Relaxed structures from a DFT study of Ru on Ge's site in GeSe2 (I-42d)

They can include metastable forms and reference structures, such as a clean host or a free molecule. Learned potentials proposed many of the starting structures, and made any amorphous part.

A periodic cell (Ge15RuSe32, charge -2), relaxed in r2SCAN+rVV10 with forces of up to 0.21 eV/Å left:
48
Lattice="-11.5864 0 0 0 -11.5864 0 -5.7932 -5.7932 9.6418" pbc="T T T"
Ge -5.794 -5.724 0.061
Se -1.22 -1.233 0.903
Se -10.198 -10.158 0.971
Se -4.336 -10.007 1.096
Se -1.48 -7.253 1.157
Se -7.269 -7.211 1.192
Se -10.219 -4.455 1.314
Se -4.321 -4.336 1.293
Se -7.109 -1.363 1.272
Ge -11.59 -8.74 2.3
Ge -11.687 -2.789 2.295
Ge -5.869 -8.727 2.376
Ge -5.67 -2.776 2.509
Se -10.087 -13.003 3.474
Se -13.073 -10.216 3.458
Se -7.329 -10.154 3.609
Se -10.183 -7.276 3.58
Se -4.362 -7.316 3.558
Se -13.07 -4.13 3.638
Se -4.23 -12.959 3.67
Se -7.15 -4.236 3.67
Ge -2.854 -8.754 4.713
Ge -8.742 -14.44 4.778
Ge -8.73 -8.667 4.816
Ge -14.639 -14.549 5.154
Se -12.973 -7.209 5.722
Se -10.18 -4.365 5.891
Se -7.309 -13.015 6.03
Se -13.019 -12.885 6.014
Se -10.166 -10.115 6.038
Se -7.267 -7.2 5.973
Se -4.296 -10.024 6.09
Se -4.803 -5.014 6.909
Ge -8.714 -11.543 7.241
Ge -8.705 -5.709 7.21
Ge -14.428 -11.511 7.26
Ge -14.393 -6.215 7.355
Se -13.02 -16.079 8.302
Se -10.186 -7.25 8.298
Se -15.938 -12.975 8.372
Se -7.234 -10.107 8.423
Se -10.134 -12.96 8.494
Se -13.053 -10.06 8.555
Se -7.55 -15.899 8.652
Se -15.499 -7.565 8.91
Ru -5.482 -5.741 9.108
Ge -5.822 -11.587 9.633
Ge -11.501 -5.778 9.585

A periodic cell (Ge15RuSe32, charge -2, atomic moments summing to 1.6 μB), relaxed in r2SCAN+rVV10 with forces of up to 0.15 eV/Å left:
48
Lattice="-11.5864 0 0 0 -11.5864 0 -5.7932 -5.7932 9.6418" pbc="T T T"
Ge -5.792 -5.714 0.043
Se -10.169 -10.142 1.003
Se -1.256 -1.291 1.006
Se -4.334 -10.019 1.081
Se -1.459 -7.277 1.128
Se -7.257 -7.207 1.181
Se -10.2 -4.46 1.291
Se -4.325 -4.33 1.28
Se -7.12 -1.37 1.261
Ge -11.599 -8.776 2.288
Ge -5.845 -8.709 2.363
Ge -11.681 -2.852 2.356
Ge -5.654 -2.756 2.505
Se -10.073 -13.02 3.464
Se -13.058 -10.211 3.504
Se -4.347 -7.29 3.54
Se -4.172 -12.937 3.603
Se -7.284 -10.145 3.601
Se -10.187 -7.324 3.552
Se -13.046 -4.174 3.692
Se -7.113 -4.242 3.668
Ge -2.86 -8.725 4.722
Ge -8.707 -8.679 4.809
Ge -8.72 -2.866 4.764
Ge -14.629 -14.526 5.164
Se -13.022 -7.171 5.774
Se -12.998 -12.812 5.949
Se -10.181 -4.379 5.853
Se -7.306 -13.017 6.025
Se -10.149 -10.125 6.022
Se -7.263 -7.188 5.974
Se -4.294 -10.013 6.084
Se -4.875 -4.953 6.984
Ge -14.414 -11.502 7.239
Ge -8.7 -11.542 7.242
Ge -8.752 -5.742 7.19
Ge -14.467 -6.149 7.381
Se -13.038 -16.056 8.321
Se -10.204 -7.271 8.306
Se -15.903 -12.997 8.352
Se -7.212 -10.113 8.429
Se -10.138 -12.96 8.476
Se -13.051 -10.044 8.542
Se -7.56 -15.903 8.577
Se -15.563 -7.536 8.941
Ru -5.599 -5.791 9.198
Ge -5.788 -11.61 9.613
Ge -11.519 -5.778 9.579

A periodic cell (Ge15RuSe32), relaxed in r2SCAN+rVV10 with forces of up to 0.18 eV/Å left:
48
Lattice="-11.5864 0 0 0 -11.5864 0 -5.7932 -5.7932 9.6418" pbc="T T T"
Ge -11.592 -5.792 0.015
Ge -5.796 -5.795 0.009
Se -10.162 -10.139 1.143
Se -1.434 -1.45 1.149
Se -4.347 -10.152 1.206
Se -7.237 -7.255 1.205
Se -1.448 -7.246 1.214
Se -10.156 -4.334 1.208
Se -4.353 -4.338 1.2
Se -7.242 -1.44 1.188
Ge -11.572 -8.684 2.416
Ge -5.787 -8.698 2.405
Ge -11.612 -2.902 2.419
Ge -5.794 -2.881 2.395
Se -10.129 -13.037 3.585
Se -4.31 -13.043 3.581
Se -13.025 -10.138 3.611
Se -7.254 -10.117 3.611
Se -4.334 -7.268 3.613
Se -10.137 -7.243 3.629
Se -13.036 -4.352 3.639
Se -7.227 -4.312 3.622
Ge -8.697 -14.465 4.818
Ge -14.47 -8.707 4.821
Ge -8.685 -8.675 4.833
Ge -2.906 -2.907 4.827
Se -13.045 -13.043 6.028
Se -10.129 -10.142 6.019
Se -4.343 -10.123 6.044
Se -13.02 -7.246 5.995
Se -7.245 -7.224 6.029
Se -10.155 -4.324 6.003
Se -4.349 -4.343 6.035
Se -7.239 -13.063 6.059
Ge -14.488 -11.596 7.228
Ge -8.683 -11.582 7.226
Ge -14.469 -5.811 7.207
Ge -8.701 -5.757 7.205
Se -13.034 -15.949 8.426
Se -15.946 -13.022 8.438
Se -10.134 -13.012 8.437
Se -13.042 -10.162 8.44
Se -7.238 -10.148 8.44
Se -10.122 -7.219 8.423
Se -7.241 -15.954 8.5
Se -15.93 -7.212 8.466
Ge -11.583 -5.794 9.631
Ru -5.794 -5.801 9.637

A periodic cell (Ge15RuSe32, atomic moments summing to 1.6 μB), relaxed in r2SCAN+rVV10 with forces of up to 0.14 eV/Å left:
48
Lattice="-11.5864 0 0 0 -11.5864 0 -5.7932 -5.7932 9.6418" pbc="T T T"
Ge -5.791 -11.58 0.015
Se -10.227 -10.239 1.149
Se -1.378 -1.361 1.14
Se -7.228 -7.258 1.196
Se -1.452 -7.224 1.195
Se -10.14 -4.355 1.189
Se -4.365 -4.342 1.199
Se -7.225 -1.433 1.234
Se -4.356 -10.159 1.255
Ge -11.585 -8.677 2.385
Ge -5.797 -8.69 2.431
Ge -11.598 -2.908 2.376
Ge -5.788 -2.893 2.427
Se -4.292 -13.062 3.608
Se -10.134 -13.048 3.572
Se -13.019 -10.124 3.61
Se -7.272 -10.109 3.634
Se -4.339 -7.255 3.625
Se -10.129 -7.239 3.592
Se -13.035 -4.352 3.601
Se -7.222 -4.333 3.643
Ge -14.462 -8.693 4.822
Ge -8.691 -8.645 4.844
Ge -14.48 -2.939 4.843
Ge -8.716 -2.896 4.809
Se -13.038 -13.053 6.027
Se -7.268 -13.059 6.034
Se -10.129 -10.126 6.024
Se -4.328 -10.135 6.024
Se -12.992 -7.241 5.977
Se -10.192 -4.343 5.96
Se -7.275 -7.18 6.065
Se -4.32 -4.391 6.065
Ge -14.483 -11.602 7.221
Ge -8.688 -11.572 7.226
Ge -8.754 -5.722 7.246
Ge -14.423 -5.841 7.253
Se -15.949 -13.038 8.414
Se -10.121 -13.017 8.442
Se -13.048 -10.159 8.437
Se -7.218 -10.136 8.414
Se -10.147 -7.224 8.444
Se -13.02 -15.933 8.452
Se -7.363 -15.855 8.521
Se -15.804 -7.285 8.532
Ru -5.806 -5.788 9.487
Ge -11.59 -11.59 9.635
Ge -5.791 -11.588 9.626

A periodic cell (Ge15RuSe32, charge +2), relaxed in r2SCAN+rVV10 with forces of up to 0.14 eV/Å left:
48
Lattice="-11.5864 0 0 0 -11.5864 0 -5.7932 -5.7932 9.6418" pbc="T T T"
Ge -5.809 -11.575 0.002
Ge -11.579 -5.797 -0.001
Ge -5.798 -5.788 0.006
Ru -11.582 -0.018 -0.001
Se -1.457 -7.305 1.143
Se -4.345 -10.148 1.197
Se -7.238 -7.251 1.198
Se -10.125 -4.314 1.162
Se -4.355 -4.335 1.203
Se -7.261 -1.432 1.188
Se -1.404 -1.379 1.216
Se -10.196 -10.268 1.253
Ge -5.789 -8.683 2.397
Ge -11.558 -2.95 2.447
Ge -5.795 -2.87 2.384
Ge -11.616 -8.653 2.468
Se -4.295 -13.008 3.547
Se -7.255 -10.125 3.594
Se -4.327 -7.263 3.605
Se -10.131 -7.227 3.609
Se -13.067 -4.357 3.59
Se -7.216 -4.308 3.624
Se -10.16 -13.045 3.655
Se -12.988 -10.151 3.693
Ge -8.671 -14.476 4.839
Ge -2.905 -14.462 4.798
Ge -8.693 -8.689 4.815
Ge -2.904 -8.702 4.835
Se -4.359 -4.372 5.944
Se -13.046 -13.047 6.027
Se -10.117 -10.149 6.017
Se -13.022 -7.263 6.038
Se -7.252 -7.184 5.967
Se -10.162 -4.303 6.038
Se -7.221 -13.086 6.096
Se -4.351 -10.119 6.062
Ge -14.485 -11.598 7.238
Ge -8.671 -11.573 7.243
Ge -14.444 -5.756 7.157
Ge -8.748 -5.808 7.186
Se -7.143 -15.984 8.44
Se -15.938 -13.039 8.442
Se -10.119 -13.006 8.447
Se -13.035 -10.157 8.428
Se -7.209 -10.127 8.439
Se -16.038 -7.182 8.36
Se -13.096 -15.92 8.477
Se -10.11 -7.234 8.481

A periodic cell (Ge15RuSe32, charge -4), relaxed in r2SCAN+rVV10 with forces of up to 0.15 eV/Å left:
48
Lattice="-11.5864 0 0 0 -11.5864 0 -5.7932 -5.7932 9.6418" pbc="T T T"
Ge -5.78 -5.714 0.095
Se -10.208 -10.203 0.828
Se -4.389 -10.04 1.044
Se -1.265 -1.227 1.025
Se -1.405 -7.26 1.186
Se -7.283 -7.19 1.224
Se -7.092 -1.433 1.236
Se -10.226 -4.427 1.326
Se -4.276 -4.344 1.324
Ge -11.488 -8.852 2.238
Ge -11.743 -2.781 2.343
Ge -5.91 -8.773 2.371
Ge -5.588 -2.73 2.537
Se -10.071 -12.985 3.429
Se -13.103 -10.232 3.377
Se -4.378 -7.352 3.505
Se -7.328 -10.177 3.65
Se -10.172 -7.363 3.594
Se -7.126 -4.205 3.633
Se -4.182 -12.919 3.731
Se -13.048 -4.118 3.749
Ge -8.736 -14.422 4.737
Ge -2.835 -8.758 4.665
Ge -8.696 -8.669 4.922
Ge -14.521 -14.456 5.32
Se -13.029 -7.177 5.704
Se -10.186 -4.38 5.795
Se -12.88 -12.686 6
Se -10.188 -10.204 6.05
Se -7.178 -7.108 6.024
Se -7.306 -13.047 6.057
Se -4.265 -10.034 6.064
Se -4.935 -4.989 6.804
Ge -8.71 -5.643 7.194
Ge -8.713 -11.578 7.278
Ge -14.372 -11.45 7.277
Ge -14.575 -6.224 7.311
Se -13.108 -16.105 8.245
Se -10.203 -7.228 8.223
Se -15.861 -12.982 8.369
Se -7.211 -10.128 8.429
Se -10.097 -12.99 8.585
Se -7.609 -15.858 8.675
Se -13.067 -10.008 8.661
Se -15.547 -7.6 8.899
Ru -5.653 -5.833 9.031
Ge -11.568 -5.792 9.515
Ge -17.358 -11.606 9.639

A periodic cell (Ge15RuSe32, charge -4, atomic moments summing to 1.7 μB), relaxed in r2SCAN+rVV10 with forces of up to 0.15 eV/Å left:
48
Lattice="-11.5864 0 0 0 -11.5864 0 -5.7932 -5.7932 9.6418" pbc="T T T"
Ge -5.795 -5.714 0.09
Se -10.172 -10.173 0.929
Se -1.308 -1.337 0.937
Se -4.363 -10.031 1.076
Se -1.396 -7.262 1.155
Se -7.277 -7.208 1.207
Se -10.209 -4.456 1.289
Se -4.305 -4.35 1.329
Se -7.113 -1.412 1.274
Ge -11.439 -8.771 2.258
Ge -11.725 -2.811 2.289
Ge -5.887 -8.758 2.381
Ge -5.613 -2.734 2.544
Se -10.083 -13.01 3.427
Se -13.055 -10.168 3.385
Se -4.385 -7.32 3.537
Se -4.179 -12.924 3.7
Se -7.328 -10.152 3.651
Se -10.173 -7.266 3.665
Se -7.123 -4.219 3.667
Se -13.052 -4.119 3.696
Ge -2.823 -8.728 4.671
Ge -8.761 -2.864 4.749
Ge -8.699 -8.639 4.888
Ge -14.538 -14.483 5.265
Se -13.011 -7.182 5.742
Se -10.207 -4.391 5.815
Se -7.336 -13.049 6.045
Se -12.897 -12.72 5.974
Se -10.175 -10.161 6.025
Se -4.251 -10.05 6.021
Se -7.224 -7.199 6.121
Se -4.892 -4.985 6.817
Ge -14.371 -11.466 7.248
Ge -8.749 -5.692 7.218
Ge -8.715 -11.549 7.256
Ge -14.542 -6.199 7.344
Se -13.057 -16.097 8.294
Se -15.873 -12.982 8.331
Se -10.241 -7.254 8.278
Se -7.206 -10.118 8.409
Se -10.11 -12.96 8.554
Se -13.06 -10.02 8.623
Se -7.65 -15.895 8.667
Se -15.533 -7.604 8.882
Ru -5.65 -5.817 9.02
Ge -5.774 -11.609 9.602
Ge -11.553 -5.788 9.572

A periodic cell (Ge15RuSe32, charge -3, atomic moments summing to 0.8 μB), relaxed in r2SCAN+rVV10 with forces of up to 0.12 eV/Å left:
48
Lattice="-11.5864 0 0 0 -11.5864 0 -5.7932 -5.7932 9.6418" pbc="T T T"
Ge -5.786 -5.703 0.086
Se -10.211 -10.189 0.91
Se -1.247 -1.264 0.993
Se -4.365 -10.013 1.055
Se -1.449 -7.248 1.141
Se -7.274 -7.192 1.208
Se -10.208 -4.458 1.307
Se -4.298 -4.337 1.326
Se -7.091 -1.402 1.27
Ge -11.566 -8.79 2.248
Ge -11.698 -2.813 2.326
Ge -5.887 -8.746 2.365
Ge -5.61 -2.735 2.545
Se -13.091 -10.222 3.411
Se -10.069 -13.006 3.453
Se -4.369 -7.334 3.527
Se -7.336 -10.162 3.62
Se -10.196 -7.324 3.575
Se -4.17 -12.917 3.688
Se -7.111 -4.217 3.674
Se -13.038 -4.133 3.702
Ge -2.842 -8.751 4.686
Ge -8.734 -14.441 4.762
Ge -8.728 -8.672 4.839
Ge -14.554 -14.486 5.238
Se -13.013 -7.189 5.721
Se -10.184 -4.38 5.842
Se -12.926 -12.741 5.986
Se -10.17 -10.143 6.04
Se -7.254 -7.19 5.99
Se -7.317 -13.031 6.051
Se -4.272 -10.02 6.077
Se -4.893 -5 6.888
Ge -8.727 -5.702 7.202
Ge -14.382 -11.469 7.264
Ge -8.709 -11.546 7.262
Ge -14.511 -6.223 7.339
Se -13.072 -16.103 8.274
Se -15.889 -12.979 8.343
Se -10.214 -7.253 8.268
Se -7.209 -10.108 8.417
Se -10.121 -12.955 8.535
Se -13.056 -10.017 8.617
Se -7.607 -15.903 8.663
Se -15.519 -7.588 8.93
Ru -5.582 -5.802 9.086
Ge -5.783 -11.6 9.613
Ge -11.542 -5.786 9.555

A periodic cell (Ge15RuSe32, charge -1, atomic moments summing to 2.4 μB), relaxed in r2SCAN+rVV10 with forces of up to 0.13 eV/Å left:
48
Lattice="-11.5864 0 0 0 -11.5864 0 -5.7932 -5.7932 9.6418" pbc="T T T"
Ge -5.785 -5.728 0.031
Se -10.186 -10.135 1.011
Se -1.264 -1.286 1.005
Se -1.463 -7.244 1.15
Se -4.338 -10.082 1.155
Se -7.243 -7.232 1.174
Se -10.173 -4.449 1.248
Se -7.143 -1.383 1.241
Se -4.326 -4.323 1.253
Ge -11.618 -8.761 2.299
Ge -11.643 -2.861 2.323
Ge -5.796 -8.658 2.388
Ge -5.688 -2.795 2.49
Se -10.065 -13.017 3.435
Se -13.033 -10.214 3.542
Se -10.183 -7.317 3.539
Se -4.275 -7.251 3.543
Se -4.229 -12.978 3.632
Se -7.21 -10.109 3.631
Se -7.169 -4.277 3.628
Se -13.017 -4.21 3.629
Ge -14.427 -8.72 4.747
Ge -8.734 -2.875 4.74
Ge -8.701 -8.676 4.804
Ge -14.613 -14.577 5.11
Se -13.001 -7.164 5.828
Se -10.229 -4.369 5.829
Se -13.035 -12.827 5.893
Se -10.126 -10.158 5.996
Se -7.262 -7.172 5.983
Se -7.29 -13.102 6.051
Se -4.3 -9.978 6.108
Se -4.863 -4.93 6.911
Ge -8.768 -5.706 7.132
Ge -8.687 -11.578 7.223
Ge -14.422 -11.507 7.217
Ge -14.461 -6.106 7.372
Se -13.04 -16.024 8.334
Se -15.888 -13.01 8.345
Se -7.19 -10.146 8.385
Se -10.115 -7.218 8.37
Se -10.142 -12.975 8.461
Se -13.032 -10.069 8.506
Se -7.542 -15.871 8.606
Se -15.573 -7.455 8.975
Ru -5.66 -5.729 9.172
Ge -5.774 -11.621 9.599
Ge -11.539 -5.767 9.593

A periodic cell (Ge15RuSe32, charge +1, atomic moments summing to 0.8 μB), relaxed in r2SCAN+rVV10 with forces of up to 0.14 eV/Å left:
48
Lattice="-11.5864 0 0 0 -11.5864 0 -5.7932 -5.7932 9.6418" pbc="T T T"
Ge -5.792 -11.577 0.007
Ge -11.582 -5.787 0
Ge -5.797 -5.79 0.006
Ru -11.571 -0.005 0.006
Se -10.179 -10.192 1.215
Se -4.338 -10.148 1.214
Se -7.236 -7.251 1.201
Se -1.455 -7.257 1.174
Se -10.127 -4.319 1.167
Se -4.356 -4.335 1.202
Se -7.25 -1.43 1.193
Se -1.402 -1.405 1.192
Ge -5.784 -8.685 2.402
Ge -11.606 -8.649 2.442
Ge -11.562 -2.929 2.429
Ge -5.794 -2.874 2.391
Se -10.129 -13.045 3.622
Se -4.291 -13.028 3.559
Se -7.253 -10.115 3.603
Se -4.331 -7.257 3.613
Se -10.132 -7.227 3.615
Se -13.037 -4.351 3.606
Se -7.214 -4.311 3.629
Se -13.012 -10.124 3.651
Ge -8.681 -14.477 4.835
Ge -14.48 -8.689 4.837
Ge -8.687 -8.675 4.823
Ge -2.892 -2.892 4.805
Se -13.039 -13.035 6.017
Se -10.121 -10.14 6.016
Se -13.013 -7.246 6.023
Se -7.247 -7.209 6.006
Se -10.157 -4.319 6.028
Se -4.342 -4.345 5.992
Se -7.231 -13.071 6.075
Se -4.345 -10.113 6.057
Ge -14.484 -11.596 7.228
Ge -8.677 -11.572 7.233
Ge -14.439 -5.761 7.183
Ge -8.724 -5.79 7.199
Se -15.943 -13.029 8.435
Se -10.126 -13.004 8.439
Se -13.04 -10.16 8.435
Se -7.221 -10.132 8.434
Se -15.975 -7.177 8.407
Se -7.184 -15.977 8.467
Se -13.047 -15.924 8.46
Se -10.109 -7.225 8.467

A periodic cell (Ge15RuSe32, charge -1, atomic moments summing to 0.8 μB), relaxed in r2SCAN+rVV10 with forces of up to 0.18 eV/Å left:
48
Lattice="-11.5864 0 0 0 -11.5864 0 -5.7932 -5.7932 9.6418" pbc="T T T"
Ge -5.75 -11.572 0.001
Ge -11.577 -5.76 0.016
Ge -5.773 -5.776 0.005
Se -1.378 -1.363 1.05
Se -10.171 -10.194 1.081
Se -4.337 -10.132 1.246
Se -7.212 -7.242 1.196
Se -1.411 -7.205 1.237
Se -10.153 -4.327 1.239
Se -4.333 -4.321 1.202
Se -7.189 -1.417 1.227
Ge -11.521 -8.719 2.352
Ge -5.782 -8.679 2.434
Ge -5.757 -2.871 2.433
Ge -11.635 -2.819 2.362
Se -10.101 -12.998 3.535
Se -4.282 -13.047 3.64
Se -13.015 -10.138 3.562
Se -7.25 -10.092 3.649
Se -10.109 -7.24 3.588
Se -4.324 -7.241 3.626
Se -13.01 -4.313 3.622
Se -7.203 -4.3 3.64
Ge -8.704 -14.434 4.792
Ge -14.422 -8.69 4.788
Ge -8.668 -8.62 4.854
Ge -14.468 -2.929 4.87
Se -12.96 -7.221 5.918
Se -10.172 -4.318 5.925
Se -7.243 -13.024 6.031
Se -10.104 -10.099 6.042
Se -4.295 -10.11 6.014
Se -13.033 -13.035 6.062
Se -7.248 -7.158 6.071
Se -4.29 -4.384 6.11
Ge -14.476 -11.572 7.24
Ge -8.665 -11.559 7.232
Ge -8.718 -5.66 7.239
Ge -14.393 -5.877 7.264
Se -12.973 -15.938 8.422
Se -15.94 -13.003 8.436
Se -10.107 -13.002 8.445
Se -7.222 -10.115 8.435
Se -10.119 -7.198 8.405
Se -13.03 -10.135 8.456
Se -7.382 -15.823 8.551
Se -15.727 -7.31 8.562
Ru -5.767 -5.778 9.416

A periodic cell (Ge15RuSe32, charge -1, atomic moments summing to 2.4 μB), relaxed in r2SCAN+rVV10 with forces of up to 0.13 eV/Å left:
48
Lattice="-11.5864 0 0 0 -11.5864 0 -5.7932 -5.7932 9.6418" pbc="T T T"
Ge -5.761 -11.565 0.037
Ge -5.775 -5.774 0.012
Se -10.071 -9.996 1.034
Se -1.471 -1.49 1.076
Se -7.214 -7.241 1.202
Se -1.422 -7.172 1.194
Se -10.151 -4.352 1.181
Se -4.339 -4.321 1.214
Se -4.328 -10.14 1.276
Se -7.202 -1.412 1.262
Ge -11.502 -8.64 2.32
Ge -11.665 -2.915 2.329
Ge -5.772 -8.664 2.44
Ge -5.77 -2.881 2.446
Se -10.165 -13.057 3.51
Se -12.973 -10.101 3.524
Se -10.126 -7.196 3.631
Se -4.301 -7.231 3.619
Se -7.223 -4.318 3.64
Se -4.291 -13.063 3.656
Se -7.236 -10.071 3.666
Se -13.01 -4.37 3.658
Ge -14.38 -8.669 4.773
Ge -8.743 -2.878 4.779
Ge -8.682 -8.607 4.853
Ge -14.453 -2.943 4.865
Se -13.01 -13.025 6.024
Se -7.284 -13.031 5.984
Se -10.128 -10.103 6.014
Se -4.264 -10.089 5.984
Se -12.946 -7.218 5.961
Se -10.167 -4.328 5.982
Se -7.261 -7.178 6.094
Se -4.276 -4.373 6.117
Ge -14.455 -11.566 7.205
Ge -8.685 -11.556 7.202
Ge -14.396 -5.861 7.293
Ge -8.706 -5.688 7.29
Se -12.961 -15.927 8.442
Se -15.927 -13.013 8.37
Se -7.205 -10.12 8.367
Se -10.149 -7.202 8.43
Se -7.305 -15.861 8.546
Se -10.1 -12.992 8.453
Se -13.028 -10.138 8.456
Se -15.793 -7.275 8.554
Ge -5.778 -11.57 9.588
Ru -17.342 -5.778 9.613

A periodic cell (Ge15RuSe32, charge -1, atomic moments summing to 0.8 μB), relaxed in r2SCAN+rVV10 with forces of up to 0.16 eV/Å left:
48
Lattice="-11.5864 0 0 0 -11.5864 0 -5.7932 -5.7932 9.6418" pbc="T T T"
Ge -5.796 -5.738 0.005
Se -1.208 -1.247 0.881
Se -10.172 -10.139 1.048
Se -1.479 -7.28 1.142
Se -4.306 -10.042 1.155
Se -7.24 -7.228 1.17
Se -4.342 -4.337 1.237
Se -10.234 -4.434 1.308
Se -7.145 -1.363 1.272
Ge -11.611 -8.738 2.324
Ge -11.691 -2.803 2.33
Ge -5.816 -8.685 2.386
Ge -5.713 -2.822 2.473
Se -10.107 -13.009 3.49
Se -13.049 -10.204 3.531
Se -10.167 -7.286 3.549
Se -7.264 -10.122 3.608
Se -4.331 -7.257 3.572
Se -13.093 -4.185 3.633
Se -4.265 -13.007 3.652
Se -7.169 -4.278 3.654
Ge -2.864 -8.721 4.742
Ge -8.729 -14.449 4.769
Ge -8.711 -8.669 4.805
Ge -3.096 -14.598 5.104
Se -12.967 -7.211 5.791
Se -10.185 -4.365 5.879
Se -13.088 -12.969 6.005
Se -7.294 -12.993 5.984
Se -10.146 -10.114 6.019
Se -7.288 -7.18 5.989
Se -4.313 -10.04 6.064
Se -4.749 -4.951 6.929
Ge -8.703 -11.553 7.223
Ge -14.458 -11.532 7.242
Ge -8.748 -5.722 7.214
Ge -14.348 -6.15 7.397
Se -12.998 -16.032 8.366
Se -15.947 -12.985 8.386
Se -10.146 -12.982 8.439
Se -7.241 -10.108 8.423
Se -10.171 -7.255 8.364
Se -7.473 -15.862 8.524
Se -13.058 -10.075 8.495
Se -15.536 -7.495 8.92
Ru -5.515 -5.707 9.17
Ge -11.498 -17.358 9.629
Ge -5.829 -11.586 9.627

A periodic cell (Ge31RuSe64, charge -2), relaxed in r2SCAN+rVV10:
96
Lattice="0 -11.5864 -9.6418 -11.5864 0 -9.6418 11.5864 0 -9.6418" pbc="T T T"
Se -1.446 -10.126 -25.396
Se -4.319 -10.173 -22.909
Se 1.471 -10.127 -22.938
Se -1.44 -7.272 -22.938
Ge 2.899 -11.571 -21.714
Ge -2.845 -5.819 -21.703
Se -7.177 -10.322 -20.576
Se -1.431 -10.166 -20.51
Se 4.32 -10.134 -20.488
Se 1.472 -7.251 -20.532
Se -4.326 -7.249 -20.534
Se -1.391 -4.382 -20.492
Ge 0.026 -11.574 -19.278
Ge 5.804 -11.569 -19.304
Ge 0.02 -5.852 -19.274
Ge 5.816 -5.822 -19.264
Se -1.171 -1.267 -18.41
Se -10.174 -10.17 -18.247
Se -7.212 -7.298 -18.168
Se -4.29 -10.132 -18.074
Se 7.183 -10.058 -18.109
Se -1.437 -7.333 -18.138
Se -4.322 -4.377 -18.148
Se 1.449 -10.148 -18.05
Se 4.341 -7.204 -18.038
Se 1.443 -4.523 -17.949
Ge 0.004 -2.818 -17.069
Ge -5.784 -8.71 -16.909
Ge 0.036 -8.663 -16.831
Ge 5.695 -8.733 -16.796
Se -7.203 -4.389 -15.81
Se -1.406 -4.259 -15.778
Se -4.294 -1.453 -15.783
Se 1.487 -1.453 -15.781
Se -7.274 -10.129 -15.727
Se -4.34 -7.269 -15.71
Se 7.231 -7.285 -15.665
Se -10.149 -7.238 -15.679
Se -1.401 -10.122 -15.63
Se 4.302 -10.136 -15.557
Se 1.51 -7.313 -15.634
Se 4.385 -4.324 -15.636
Ge -8.687 -8.664 -14.502
Ge -2.904 -8.704 -14.468
Ge 8.699 -8.728 -14.501
Ge -8.591 -2.955 -14.533
Ge -2.868 -2.885 -14.548
Ge 2.881 -2.871 -14.501
Ge 8.762 -2.855 -14.365
Ge 2.657 -8.918 -14.144
Se -7.118 -1.477 -13.458
Se -4.354 -10.162 -13.321
Se -7.236 -7.25 -13.266
Se -1.476 -7.184 -13.339
Se 4.263 -7.235 -13.333
Se -10.057 -4.329 -13.279
Se -4.319 -4.302 -13.308
Se 1.458 -4.308 -13.268
Se -1.427 -1.447 -13.324
Se 4.329 -1.436 -13.28
Se 7.305 -4.36 -13.248
Se 1.035 -10.792 -12.344
Ge -2.909 -5.776 -12.093
Ge 2.916 -5.79 -12.099
Ge -2.86 -0.028 -12.085
Ge -2.878 -11.475 -11.971
Ge -8.653 -5.788 -12.046
Ge -8.576 -0.443 -11.878
Se -4.312 -7.238 -10.854
Se 1.419 -7.207 -10.902
Se 4.341 -4.353 -10.858
Se -1.458 -4.331 -10.894
Se 1.439 -1.428 -10.881
Se 7.168 -1.409 -10.947
Se -7.198 -4.359 -10.833
Se -4.253 -1.483 -10.836
Se -1.695 -10.066 -10.568
Se -9.704 -1.794 -10.366
Ru 0.345 -11.514 -10.134
Ge -0.023 -5.776 -9.678
Ge 5.804 -5.809 -9.702
Ge -5.69 -0.025 -9.64
Se 1.431 -4.317 -8.49
Se 4.369 -1.443 -8.463
Se -1.459 -7.161 -8.419
Se -4.299 -4.379 -8.43
Se -7.102 -1.441 -8.363
Se -1.416 -1.439 -8.429
Ge 0.024 -8.688 -7.329
Ge 5.833 -2.906 -7.318
Ge -5.694 -2.924 -7.178
Ge 0.02 -2.885 -7.226
Se 1.529 -1.485 -6.053
Se -1.413 -4.301 -5.979
Se -4.283 -1.463 -5.964
Se -1.409 -1.405 -3.505
